Calculated properties

r²SCAN+U run on Hg2FeWO6 (P1, No. 1) finished: site magnetic moment (max.) = 3.95 Bohr magnetons, saturation magnetization = 0.00 T, FM stabilisation energy against the most favourable competing order = -8 meV per magnetic atom
r²SCAN+U run on Mg3Ni4O8 (R-3m, No. 166) finished: mean atomic volume = 9.6 Å³ per atom
DFT (PBE) run on lead selenite (Ama2, No. 40) finished: mean atomic volume = 16.9 Å³ per atom; vs measured: PbSeO3 (P21/m): volume = 16.00 Å³/atom (diffraction)
DFT (PBE) run on Ni6Si2As (P-62m, No. 189) finished: net spin moment = 0.00 μB/atom
DFT (r2SCAN) run on Ca2CrN3 (P-1, No. 2) finished: calculated density = 3.55 g/cc, cohesive energy = 4.82 eV atom⁻¹
hybrid DFT (HSE06) run on rhombohedral silver bismuth selenide finished: theoretical E_g^dir = 1.37 eV
DD-r²SCANH with spin-orbit coupling run on Ba2B3O4F5 (P21) finished: offset of the lowest direct gap above the band gap computed with DD-r²SCANH = 0.22 eV
DFT (r2SCAN) run on Ba3NiFe2O9 (P6_3mc, No. 186) finished: mean atomic volume = 12.5 Å³ per atom
r²SCAN+D4 run on germanium telluride (P6_3/mmc, No. 194) finished: mean atomic volume = 26.9 Å³ per atom; vs measured: GeTe (Fm-3m): volume = 27.27 Å³/atom (diffraction)
DFT (PBE) run on Sr2MnPtO6 (Fm-3m, No. 225) finished: mean atomic volume = 12.2 Å³ per atom
DFT (r2SCAN) run on LaMo4C4 (I4/m, No. 87) finished: net spin moment = 0.00 μB/atom
hybrid DFT (HSE06) run on octasulfur monoxide (Pca2_1, No. 29) finished: theoretical E_g^dir = 3.16 eV